Simulation summary

orthorhombic TaW2Mo [Immm, orthorhombic] | r²SCAN | longest distance from Ta to its first shell of neighbours 2.804 Å
ilmenite-type zinc metagermanate, cell parameters taken from ZnTiO3 | DD-RSH-CAM | calculated band gap 5.46 eV
tetragonal MgYPt2 [P4/mmm, tetragonal] | PET-MAD-S 1.6 (machine-learned potential) | volume 18.6 Å³ per atom
tetragonal CdNi2Ga [P4/mmm, tetragonal] | HSE | calculated band gap 0.00 eV
monoclinic CsAlS2 [C2/c, monoclinic] | GGA-PBEsol | lowest optical phonon at the zone centre (negative if imaginary) 36.04 cm⁻¹ | mean electronic relative permittivity 3.620 | long-wavelength refractive index (mean over directions) 1.903
delafossite silver aluminate [R-3m, rhombohedral], uniaxial strain ε = -1.5% along [1-100] | r²SCAN | lattice constant c 18.41 Å | density 6.358 g/cm³ | mean distance to the nearest neighbour 1.950 Å | shortest distance from O to its first shell of neighbours 1.897 Å | longest distance from O to its first shell of neighbours 2.110 Å | mean transverse strain 0.281 % [experiment: unstrained AgAlO2 (3-layer polytype, R-3m): a = 2.89, c = 18.27 Å (powder)]
monoclinic ScSeO3Cl [P21/m, monoclinic] | GGA-PBEsol (remark: doubtful) | mean electron effective mass 1.52 electron masses
trigonal MgBe2F6 [P-31m, trigonal] | GGA-PBEsol | mean electron effective mass 0.59 electron masses
tetragonal Sc2Ag3 [I4/mmm, tetragonal], at p = 5 GPa | HSE | calculated band gap 0.00 eV
monoclinic MgGeP2O8 [C2/m, monoclinic], uniaxial strain ε = +2% along [001] | GGA-PBEsol | lowest optical phonon at the zone centre (negative if imaginary) 126.5 cm⁻¹ | mean electronic relative permittivity 3.094 | long-wavelength refractive index (mean over directions) 1.759
tetragonal CGe2Si5 [I-42m, tetragonal], +1.5% [110]/[001] shear strain | GFN1-xTB (tight binding) (remark: without LO-TO splitting) | highest zone-center phonon frequency 521 cm⁻¹
monoclinic SrSnNb2O8 [C2/m, monoclinic] | HSE12s | elastic Debye temperature 343.5 K
orthorhombic BeZn4Se3Te2 [Imm2, orthorhombic], uniaxial strain ε = -0.5% along [010] | r²SCAN | volume 23.8 Å³ per atom
trigonal Nb4V3Mo2 [P-3m1, trigonal] | GGA-PBEsol | density of states within about 0.2 eV of the Fermi level 1.115 states/eV per atom | shear modulus (Hill average) 49.08 GPa | Young's modulus (Hill average) 136.3 GPa | elastic constant C11 265.8 GPa | elastic constant C12 165.1 GPa | elastic constant C13 176.0 GPa
Mg2HgZn5Te8 [P3m1] | GGA-PBEsol | mean electron effective mass 0.08 electron masses
Be2Al2Si2P5N [P1], -2.4% uniaxial strain along [100] | r²SCAN | lowest optical phonon at the zone centre (negative if imaginary) 130.7 cm⁻¹
Zr3Rh2PdAl3 [P-62m] | GGA-PBEsol | lowest optical phonon at the zone centre (negative if imaginary) 113.5 cm⁻¹
AgIn2BiI6 [R3] | HISS | lowest optical phonon at the zone centre (negative if imaginary) 23.36 cm⁻¹
Si2SeS3 [C2] | r²SCAN | hole mass (harmonic mean over directions) 1.248 m_e | shear modulus (Hill average) 20.74 GPa | Young's modulus (Hill average) 50.11 GPa | highest zone-centre vibration of the computed cell 538.6 cm⁻¹ | energy of mixing from SiS2 and SiSe2 in the I-42d structure 5.721 meV/atom | Poisson's ratio (Hill average) 0.208
rhombohedral SrCd2TeO6 [R-3, rhombohedral] | GGA-PBEsol | lowest optical phonon at the zone centre (negative if imaginary) 77.87 cm⁻¹ | mean electronic relative permittivity 4.379 | long-wavelength refractive index (mean over directions) 2.093 | birefringence (extraordinary less ordinary index) -0.021
BaScAuTe3 [Cmcm] | HSE | volume 30.4 Å³ per atom
InAl2P3 [Imm2], at 4 GPa | GGA-PBEsol | volume 21.0 Å³ per atom
rhombohedral Sc2SeTe [R-3m, rhombohedral] | SOGGA (remark: without LO-TO splitting) | highest zone-center phonon frequency 264 cm⁻¹
triclinic ZnInGaTe3S [P1, triclinic] | r²SCAN (remark: doubtful) | hole mass (harmonic mean over directions) 0.315 m_e